Calculated properties

## Li$_{3}$Zn$_{2}$F$_{7}$ (lithium zinc fluoride) (Cmc2$_{1}$)
G0W0 with spin-orbit coupling results
calculated bandgap energy: 9.11 eV

## In$_{5}$As$_{3}$Se$_{3}$ (Pmm2)
DD-r²SCANH with spin-orbit coupling results
calculated bandgap energy: 0.96 eV

## CdCu$_{2}$PbTe$_{3}$Se (Cm)
HSE06 results
calculated bandgap energy: 0.00 eV

## Bi$_{4}$As$_{2}$S$_{3}$ (P$\bar{3}$m1)
r²SCAN+rVV10 results
calculated bandgap energy: 0.78 eV

## Al2GeSe (Pna21)
r²SCAN results
calculated bandgap energy: 1.70 eV

## Bi$_{2}$MoO$_{6}$ (bismuth molybdenum oxide) (Cmce)
HSE06 results
calculated bandgap energy: 0.98 eV
experimental value: Bi2MoO6 (orthorhombic, Pca21): band gap 2.74 eV (powder, UV-vis diffuse reflectance)

## Cs$_{2}$Zn$_{3}$S$_{4}$ (cesium zinc sulfide) (Ibam)
DD-r²SCANH with spin-orbit coupling results
calculated bandgap energy: 4.88 eV

## Hf$_{3}$TlC (hafnium thallium carbide) (Pm$\bar{3}$m)
r²SCAN+rVV10 results
calculated bandgap energy: 0.00 eV

## MgAg$_{2}$SiTe$_{4}$ (I$\bar{4}$2m)
HSE06 results
calculated bandgap energy: 1.39 eV

## ZnBeTe$_{2}$ (zinc beryllium telluride) (I$\bar{4}$2d)
DD-r²SCANH with spin-orbit coupling results
calculated bandgap energy: 2.74 eV

## trigonal BiPtSbO6 (P-31c, no. 163)
HSE06 results
calculated bandgap energy: 2.81 eV

## CuMn$_{2}$Te$_{4}$ (copper manganese telluride) (Fd$\bar{3}$m)
r²SCAN results
calculated bandgap energy: 0.00 eV

## Mg3As2 (Ia-3)
HSE06 results
calculated bandgap energy: 2.05 eV
experimental value: band gap 2.6 eV (cubic)

## SrSn$_{3}$Te$_{4}$ (strontium tin telluride) (P4/mmm)
HSE06 results
calculated bandgap energy: 0.53 eV

## In$_{3}$CuP$_{2}$S$_{2}$ (P$\bar{4}$m2)
HSE06 results
calculated bandgap energy: 1.08 eV

## LaFeSi (P4/nmm)
r²SCAN+rVV10 results
calculated bandgap energy: 0.00 eV

## AgMg2GaSe4 (I-42m)
G0W0 with spin-orbit coupling results
calculated bandgap energy: 2.93 eV

## ordered Mg$_{0.75}$Zn$_{0.25}$O (Pm$\bar{3}$m)
HSE06 results
calculated bandgap energy: 4.28 eV

## Hf5GaSn3 (P63/mcm)
PBEsol results
calculated bandgap energy: 0.00 eV

## vanadium pentoxide (V$_{2}$O$_{5}$) (Pmmn)
HSE06 results
calculated bandgap energy: 3.73 eV
experimental value: optical gap 2.31 eV (powder, diffuse reflectance)

## AgCoF$_{6}$ (silver cobalt fluoride) (P$\bar{1}$)
B3LYP results
calculated bandgap energy: 2.55 eV

## SrIn$_{2}$As$_{2}$ (strontium indium arsenide) (P6$_{3}$/mmc)
HSE06 results
calculated bandgap energy: 0.20 eV

## BaB$_{2}$Se$_{6}$ (Cmce)
HSE06 results
calculated bandgap energy: 2.62 eV

## Ba$_{2}$O$_{5}$S (C2/m)
r²SCAN0 results
calculated bandgap energy: 6.05 eV